{"compound": "LaLuO3 (lanthanum lutetium oxide)", "space_group": "P3m1, no. 156", "method": "DFT-PBEsol", "volume [Å^3/atom]": 14.3}
{"compound": "InGa3AlP2As3", "space_group": "Cm, no. 8", "method": "DFT (LDA)", "volume [Å^3/atom]": 22.2}
{"compound": "LaTe (lanthanum monotelluride)", "space_group": "I4/mmm, no. 139", "method": "PET-OMAD-S (machine-learned potential)", "volume [Å^3/atom]": 32.6, "expt.": "LaTe (Fm-3m): volume = 32.91 Å³/atom (diffraction)"}
{"compound": "Si5Ge3", "space_group": "P-43m, no. 215", "method": "DFT-r2SCAN", "volume [Å^3/atom]": 21.0}
{"compound": "KLaC2O6", "space_group": "Pmn2_1, no. 31", "method": "DFT-PBEsol", "volume [Å^3/atom]": 13.6}
{"compound": "NaLiH2", "space_group": "P4/mmm, no. 123", "method": "DFT-r2SCAN", "volume [Å^3/atom]": 11.2}
{"compound": "Y2GeI2", "space_group": "R-3m, no. 166", "method": "PBE+D3(BJ)", "volume [Å^3/atom]": 31.7}
{"compound": "BN", "space_group": "Fmm2", "method": "rev-vdW-DF2", "volume [Å^3/atom]": 8.9, "expt.": "BN (F-43m): volume = 5.91 Å³/atom (diffraction)"}
{"compound": "PdAuSn8", "space_group": "C222", "method": "DFT-r2SCAN", "volume [Å^3/atom]": 24.8}
{"compound": "Li9Bi2Sb", "space_group": "Immm, no. 71", "method": "SevenNet-l3i5+D3(BJ) (machine-learned potential)", "volume [Å^3/atom]": 17.4}
{"compound": "Cd2TeS", "space_group": "P-4m2, no. 115", "method": "PBEsol+D3(BJ)", "volume [Å^3/atom]": 28.7}
{"compound": "Cd3SSe2", "space_group": "P-3m1, no. 164", "method": "DFT-PBEsol", "volume [Å^3/atom]": 21.5}
{"compound": "CaZrO3 (calcium zirconate)", "space_group": "P3m1, no. 156", "method": "DFT-PBE", "volume [Å^3/atom]": 12.9, "expt.": "CaZrO3 (Pm-3m): volume = 12.99 Å³/atom (diffraction)"}
{"compound": "InGaSe2", "space_group": "P-3m1, no. 164", "method": "PBE+D3(BJ)", "volume [Å^3/atom]": 26.9}
{"compound": "LaRhSn", "space_group": "P-62m, no. 189", "method": "DFT-PBE", "volume [Å^3/atom]": 23.6}
{"compound": "eta-AuSn4", "space_group": "Ccce, no. 68", "method": "DFT-PBEsol", "volume [Å^3/atom]": 24.8, "expt.": "AuSn4 (Aea2): volume = 24.84 Å³/atom (diffraction)"}
{"compound": "CsK3Ag4O4", "space_group": "Imm2", "method": "DFT-PBEsol", "volume [Å^3/atom]": 22.9}
{"compound": "InGaB2Sb4", "space_group": "Cm, no. 8", "method": "PET-MAD-S 1.6 (machine-learned potential)", "volume [Å^3/atom]": 24.4}
{"compound": "CoNi2Si6", "space_group": "P-3m1, no. 164", "method": "SevenNet-l3i5 (machine-learned potential)", "volume [Å^3/atom]": 13.1}
{"compound": "Ga2AlP2As", "space_group": "P3m1", "method": "DFT-PBEsol", "volume [Å^3/atom]": 21.0}
{"compound": "SnSi3", "space_group": "P3m1, no. 156", "method": "GFN1-xTB (tight binding)", "volume [Å^3/atom]": 24.1}
{"compound": "AlB3P4", "space_group": "P-43m, no. 215", "method": "vdW-DF-C09", "volume [Å^3/atom]": 14.1}
{"compound": "Ni2InBi", "space_group": "Pmn2_1, no. 31", "method": "DFT-PBEsol", "volume [Å^3/atom]": 16.9}
{"compound": "body-centered cubic molybdenum", "method": "DFT-PBEsol", "volume [Å^3/atom]": 15.3, "expt.": "volume = 15.58 Å³/atom (diffraction)"}
{"compound": "NiCu5", "space_group": "P2/m, no. 10", "method": "SevenNet-0 (machine-learned potential)", "volume [Å^3/atom]": 11.5}
{"compound": "Co6PdPtSi8", "space_group": "R3", "method": "DFT-PBEsol", "volume [Å^3/atom]": 11.4}
{"compound": "PdAu3", "space_group": "I4/mmm", "method": "EAM (force field)", "volume [Å^3/atom]": 16.4}
{"compound": "CsRbBrI", "space_group": "I4/mmm, no. 139", "method": "DFT-PBEsol", "volume [Å^3/atom]": 40.0}
{"compound": "ZrTiO4", "space_group": "C2", "method": "rigid-ion Morse (force field)", "remark": "doubtful", "volume [Å^3/atom]": 12.9}
{"compound": "Ba3Sr3GaBiO2", "space_group": "P-4m2, no. 115", "method": "r2SCAN+rVV10", "volume [Å^3/atom]": 29.0}
{"compound": "WMoC2", "space_group": "Imm2, no. 44", "method": "DFT-PBE", "volume [Å^3/atom]": 10.4}
{"compound": "HfTi3O8", "space_group": "C2/m, no. 12", "method": "AM05", "volume [Å^3/atom]": 10.9}